DFT results

rev-vdW-DF2 run on Zr2TiS3H3Cl3 (space group Cm) finished: volume = 16.2 Å³/atom
optB88-vdW run on LiHg2AlSe4 (space group I-4) finished: volume = 26.8 Å³/atom
LDA run on RbKAu2Se2 (space group Amm2) finished: volume = 28.0 Å³/atom
PBEsol run on Al2NP (space group Pmc21), -2% equibiaxial strain in (010) finished: volume = 14.4 Å³/atom
r²SCAN run on BaInSiH (space group P3m1) finished: volume = 23.4 Å³/atom
HSE06 run on CdY4Zn2Al (space group R-3m) finished: volume = 24.1 Å³/atom
PBEsol run on SrAg5 (space group F-43m) finished: volume = 20.1 Å³/atom; vs expt.: SrAg5 (P6/mmm): volume = 21.47 Å³/atom (diffraction)
HSE06 run on Hf4RhZn (space group P4/mmm), +3% equibiaxial strain in (001) finished: volume = 19.9 Å³/atom
PET-MAD-S 1.6 (machine-learned potential) run on AlInGaBAs4 (space group Pm) finished: volume = 21.5 Å³/atom
r2SCAN+rVV10 run on CoPdGe4 (space group R-3m) finished: volume = 16.1 Å³/atom
HSE12s run on Hf2B (space group R-3m) finished: volume = 16.4 Å³/atom
HSE06 run on Ag2PtCuAl2 (space group C2) (remark: doubtful: the cells may differ in a second way, such as a distortion that only some of them made, so their differences needn't come from the stated change) finished: volume = 15.6 Å³/atom
PBEsol run on In3Al2As5 (space group Imm2) finished: volume = 25.8 Å³/atom
LDA run on ZrMoTe4 (space group Pmmn) finished: volume = 26.5 Å³/atom
HSE06 run on CaZnGe (space group P63/mmc) finished: volume = 22.0 Å³/atom
SG4 run on GaAlAsSb (space group Pmm2), -0.8% equibiaxial strain in (001) finished: volume = 25.4 Å³/atom
BEEF-vdW run on RuPtRhAl3 (space group Amm2) finished: volume = 14.6 Å³/atom
r2SCAN+SOC run on Li3NbO4 (space group I4/mmm) finished: volume = 8.9 Å³/atom; vs expt.: Li3NbO4 (C2/m): volume = 9.39 Å³/atom (20 K, diffraction)
PET-OMat-S (machine-learned potential) run on Hg6S3SeTe2 (space group C2/m) finished: volume = 25.2 Å³/atom
LDA run on AuIn2SnBi (space group P3m1) finished: volume = 26.2 Å³/atom
TM run on LiMgPtP (space group F-43m) finished: volume = 13.9 Å³/atom
LDA run on Ca4Cd (space group I4/m) finished: volume = 34.0 Å³/atom
PET-OMat-S (machine-learned potential) run on NbAgCo4 (space group F-43m) finished: volume = 12.8 Å³/atom
HSE06 run on NbOsAs (space group F-43m) finished: volume = 17.6 Å³/atom